DFT results

HfZr3SeTe7 (Pm, No. 6); HSE06+D3(BJ); volume: 27.4 Å³ per atom
TaTi2Mo5 (I4/mmm); LDA (VWN); density of states within about 0.2 eV of the Fermi level: 0.925 states/eV per atom
CdZnGe2Bi4 (I-4, No. 82), -3% biaxial strain in the (001) plane; r2SCAN; strain normal to the (001) plane: 3.592 %
LiLu2RuO6 (P2_1/c, No. 14), -0.8% uniaxial strain along [010]; HSE06; net magnetic moment: 0.30 μB per atom
Y2SiGe (Amm2, No. 38); HSEsol; density of states within about 0.4 eV of the Fermi level: 0.404 states/eV per atom; highest zone-centre vibration of the computed cell: 313.5 cm⁻¹; energy of mixing from YSi and YGe in the Cmcm structure: 6.253 meV/atom
Ba2TiNbO6 (Fm-3m, No. 225), at 2 GPa; r2SCAN+D3(BJ)-ATM; volume: 13.0 Å³ per atom
Sc4Au3In (R-3m, No. 166); LDA; density of states within about 0.2 eV of the Fermi level: 0.809 states/eV per atom
K2NiF4-type Ca2SiO4 (I4/mmm), +2% biaxial strain in the (100) plane, other dimensions held; PBEsol; static dielectric constant: 19.1
In2Al5As4Bi3 (R3m, No. 160), +1.6% uniaxial strain along [1-100]; PBEsol; energy relative to the unstrained cell: 1.582 meV/atom; uniaxial stress, positive in tension: 1.123 GPa
NiAg2Zn3 (P4/mmm, No. 123); HSE06; formation energy: -0.11 eV per atom
Cs2AuAs (Cmcm); PBEsol; formation energy: -0.49 eV per atom
Li2HfZnIn2 (I4mm, No. 107); OFR2; density of states within about 0.4 eV of the Fermi level: 0.358 states/eV per atom
BaMg6Al2 (P4/mmm, No. 123); revTPSS; volume: 24.9 Å³ per atom
LaYO4 (Cm, No. 8), on the lattice of LuYO4; r2SCAN0; computed smallest direct gap: 6.845 eV
SrGeTa2O8 (C2/m, No. 12); PBEsol; shear modulus (Hill average): 30.13 GPa; Young's modulus (Hill average): 75.35 GPa; Poisson's ratio (Hill average): 0.250; longitudinal speed of sound in a polycrystal: 3.886 km/s; transverse speed of sound in a polycrystal: 2.243 km/s
TlRbHgTe (F-43m); r2SCAN; computed smallest direct gap: 1.583 eV
stannite-type Cu2HgGeS4; PBE0; volume: 20.1 Å³ per atom [experiment: volume = 19.84 Å³/atom (diffraction)]
Ga2AlTe3 (C2/m, No. 12); PET-OMat-S+D3(BJ) (machine-learned potential); volume: 30.0 Å³ per atom
Lu2Te3 (P21/m); HSE06; computed smallest direct gap: 1.451 eV
InSiTe3 (P-31m); LDA; volume: 29.4 Å³ per atom
MoS2 (R-3m, No. 166); HSE06; density of states within about 0.4 eV of the Fermi level: 0.342 states/eV per atom
In5Ni (P4/mmm, No. 123); TPSS (remark: doubtful: it includes the strain energy of another functional's geometry); formation energy: 0.01 eV per atom
Mg2YCo2 (I4/mmm, No. 139); PET-OMat-S (machine-learned potential); volume: 18.3 Å³ per atom
CsH2N (P2_1/m, No. 11); PBEsol; computed smallest direct gap: 2.005 eV